Computed values

MACE-MPA-0 (machine-learned potential) run on Fe2Mn (C2/m), -2.4% biaxial strain parallel to (010) finished: V/N = 10.3 Å^3/atom
PBEsol run on ordered Ta0.5Nb0.5N (P-6) finished: V/N = 11.3 Å^3/atom
MACE-MPA-0 (machine-learned potential) run on BaPbTi2S6 (P4/mmm) finished: V/N = 22.0 Å^3/atom
RPBE run on Au finished: V/N = 18.5 Å^3/atom; vs measured: volume = 16.96 Å³/atom (diffraction)
PBEsol run on GaSc2YN4 (R-3m) finished: V/N = 11.5 Å^3/atom
r2SCAN run on ordered InP0.8As0.2 (I-4m2), -0.75% biaxial strain parallel to (001) finished: V/N = 26.1 Å^3/atom
EAM (force field) run on Ni3PtCo2Fe6 (Pm), +1.2% biaxial strain parallel to (001) finished: V/N = 11.4 Å^3/atom
PBEsol run on In3Pd2 (C2/m), 0.5 GPa finished: V/N = 19.1 Å^3/atom
PET-OMat-S (machine-learned potential) run on CrRuCN (P-6m2) finished: V/N = 9.1 Å^3/atom
rigid-ion Morse (force field) run on SnZnSc2O6 (P-6m2) finished: V/N = 12.3 Å^3/atom
PBEsol run on HfMgCu2S4 (P-3m1) finished: V/N = 20.0 Å^3/atom
MS2 run on Ir, 20 GPa finished: V/N = 13.3 Å^3/atom; vs measured: Ir (Fm-3m) at ambient pressure: volume = 14.15 Å³/atom (diffraction)
PBEsol run on B2 MoTa finished: V/N = 16.3 Å^3/atom
SevenNet-0 (machine-learned potential) run on CaCl2 (Fm-3m) finished: V/N = 25.7 Å^3/atom; vs measured: CaCl2 (Pnnm): volume = 28.09 Å³/atom (diffraction)
PBE run on NbTiPb2O6 (P4/mmm) finished: V/N = 13.0 Å^3/atom
PET-OMat-S (machine-learned potential) run on Ru2Co2Cu3Al7 (P4mm) finished: V/N = 12.9 Å^3/atom